First-principles data

SevenNet-0 (machine-learned potential) predicts that a freestanding sheet of Mo2SSe3 (remark: without LO-TO splitting) has a highest optical phonon frequency at Γ of 385 cm^-1.

PET-OMAD-S (machine-learned potential) predicts that Cs3Rb2Br2I3 (space group #139) (remark: without LO-TO splitting) has a highest optical phonon frequency at Γ of 86 cm^-1.

GGA-PBEsol predicts that In2PAs (space group #156) (-1.5% uniaxial strain along [0001], other dimensions held) (remark: without LO-TO splitting) has a highest optical phonon frequency at Γ of 308 cm^-1.

DFT-LDA gives ZnPbSTe (space group R3m) (remark: doubtful: it relaxed to a cell whose proportions differ from the given one's by over 8%; without LO-TO splitting) a highest optical phonon frequency at Γ of 202 cm^-1.

PET-OMat-S (machine-learned potential) predicts that AgLiTe (space group Pnma) (remark: without LO-TO splitting) has a highest optical phonon frequency at Γ of 311 cm^-1.

PET-OMAD-S (machine-learned potential) predicts that CuAu-ordered AlGaN2 (remark: without LO-TO splitting) has a highest optical phonon frequency at Γ of 678 cm^-1.

PET-OMat-S (machine-learned potential) predicts that MnFe6Pt (space group Cmmm) (remark: without LO-TO splitting) has a highest optical phonon frequency at Γ of 287 cm^-1.

GGA-PBEsol gives zinc-blende CdTe (+0.5% biaxial strain in the (110) plane) (remark: without LO-TO splitting) a highest optical phonon frequency at Γ of 141 cm^-1. As measured, unstrained CdTe (F-43m) has a highest zone-centre phonon of 141 cm⁻¹ (Raman scattering).

r2SCAN meta-GGA predicts that a sheet of GeSSe (remark: without LO-TO splitting) has a highest optical phonon frequency at Γ of 381 cm^-1.

GGA-PBEsol predicts that CsPbI2Br (space group #123) (at 1 GPa) (remark: without LO-TO splitting) has a highest optical phonon frequency at Γ of 122 cm^-1.

PET-OMAD-S (machine-learned potential) gives Zr4NbN5 (space group #166) (remark: without LO-TO splitting) a highest optical phonon frequency at Γ of 544 cm^-1.

rigid-ion Morse (force field) gives Zr2GeO6 (space group #139) (remark: without LO-TO splitting) a highest optical phonon frequency at Γ of 906 cm^-1.

GGA-PBE gives IrCoNiAl (space group F-43m) (remark: without LO-TO splitting) a highest optical phonon frequency at Γ of 324 cm^-1.

PBE+D3(BJ) gives 2H-WSe2 (at 1 GPa) (remark: without LO-TO splitting) a highest optical phonon frequency at Γ of 308 cm^-1. When WSe2 (P63/mmc) at ambient pressure is measured, the highest zone-centre phonon is 310 cm⁻¹ (resonant Raman scattering).

MACE-MPA-0 (machine-learned potential) gives RuTiAl2 (space group #225) (remark: without LO-TO splitting) a highest optical phonon frequency at Γ of 331 cm^-1.

GGA-PBEsol gives V2WNb (space group #225) (remark: without LO-TO splitting) a highest optical phonon frequency at Γ of 272 cm^-1.

GGA-PBE gives SrMgHfTiO6 (space group #47) (remark: without LO-TO splitting) a highest optical phonon frequency at Γ of 839 cm^-1.

RPBE predicts that Ag3IBr2 (space group P-3m1) (remark: without LO-TO splitting) has a highest optical phonon frequency at Γ of 106 cm^-1.

PET-OMAD-S (machine-learned potential) predicts that YGa2AlN4 (space group #119) (remark: without LO-TO splitting) has a highest optical phonon frequency at Γ of 703 cm^-1.

RPBE gives zinc-blende InSb (space group F-43m) (remark: without LO-TO splitting) a highest optical phonon frequency at Γ of 166 cm^-1. In experiments on it, the highest zone-centre phonon is 180 cm⁻¹ (zinc blende, Raman spectroscopy).

r2SCAN meta-GGA predicts that Al2NP (space group #115) (remark: without LO-TO splitting) has a highest optical phonon frequency at Γ of 530 cm^-1.

MACE-MPA-0 (machine-learned potential) predicts that Sn2GeSiO8 (space group #35) (remark: without LO-TO splitting) has a highest optical phonon frequency at Γ of 800 cm^-1.

GGA-PBEsol gives In2Al3P2As3 (space group #160) (at 4 GPa) (remark: without LO-TO splitting) a highest optical phonon frequency at Γ of 448 cm^-1.

r2SCAN meta-GGA predicts that cubic CsPbBr3 (space group Pm-3m) (-1.5% uniaxial strain along [110]) (remark: without LO-TO splitting) has a highest optical phonon frequency at Γ of 96 cm^-1.

DFT-LDA gives tetragonal Bi2Pd (+1.2% biaxial strain in the (001) plane) (remark: without LO-TO splitting) a highest optical phonon frequency at Γ of 111 cm^-1.

GGA-PBE gives ZrPdSn (space group F-43m) (+0.75% biaxial strain in the (111) plane) (remark: without LO-TO splitting) a highest optical phonon frequency at Γ of 188 cm^-1.

PBE+D3(BJ) gives Ga2TeSe (space group R3m) (+1% biaxial strain in the (0001) plane) (remark: without LO-TO splitting) a highest optical phonon frequency at Γ of 283 cm^-1.

GGA-PBE predicts that a freestanding sheet of CuTe (+1.5% biaxial strain in its plane) (remark: without LO-TO splitting) has a highest optical phonon frequency at Γ of 188 cm^-1.

MACE-MPA-0 (machine-learned potential) gives InScNiO4 (space group #107) (remark: without LO-TO splitting) a highest optical phonon frequency at Γ of 705 cm^-1.

r2SCAN meta-GGA gives hexagonal diamond Si (space group #194) (+3.6% biaxial strain in the (0001) plane) (remark: without LO-TO splitting) a highest optical phonon frequency at Γ of 498 cm^-1. As measured, unstrained Si (4-layer polytype, P63/mmc) has a highest zone-centre phonon of 516 cm⁻¹ (powder, Raman at room temperature).

PET-MAD-S 1.6 (machine-learned potential) gives HfAgGe (space group I4/mmm) (remark: without LO-TO splitting) a highest optical phonon frequency at Γ of 218 cm^-1.

GGA-PBEsol gives ScInN2 (space group P4/mmm) (+0.5% uniaxial strain along [110]) (remark: without LO-TO splitting) a highest optical phonon frequency at Γ of 510 cm^-1.